According to r²SCAN+U, Mn7O12 in P-1 has a volume of 10.9 A^3/atom.
At the HSE level, Mg2GaTaO6 in R3 shows a volume of 10.4 A^3/atom.
At the r²SCAN+U level, Tl2MoCl6 in I4/mmm shows a volume of 27.2 A^3/atom.
According to GGA-PBE, YCu4In in F-43m has a volume of 15.9 A^3/atom.
At the r²SCAN+U level, ZnFe5O8 in Pmma shows a volume of 10.9 A^3/atom.
At the r²SCAN+U level, TlNiF4 in I41/a shows a volume of 17.2 A^3/atom.
According to r²SCAN, KAgSe in P4/nmm has a volume of 26.1 A^3/atom. When it is measured, the volume is 25.84 Å³/atom (diffraction).
According to r²SCAN+rVV10, Ni3Sb2S2 in C2/m has a volume of 17.0 A^3/atom.
At the r²SCAN level, TaZn in Fd-3m shows a volume of 15.6 A^3/atom.
According to HSE, Al(CO3)(OH) in Cc has a volume of 10.6 A^3/atom.
At the r²SCAN+U level, MnThI6 in R-3 shows a volume of 41.7 A^3/atom.
According to r²SCAN+D4, SeOBr2 (selenium oxydibromide) in P-1 has a volume of 29.1 A^3/atom.
At the r²SCAN level, BaZr(AsO4)2 in P-3m1 shows a volume of 16.4 A^3/atom.
At the r²SCAN level, ullmannite-type IrSbSe in P213 shows a volume of 20.1 A^3/atom.
According to GGA-PBE, cubic perovskite EuPdH3 has a volume of 11.0 A^3/atom. As measured, it has a volume of 10.98 Å³/atom (diffraction).
At the r²SCAN level, MnP-type rhodium monoarsenide shows a volume of 15.6 A^3/atom. As measured, it has a volume of 15.09 Å³/atom (diffraction).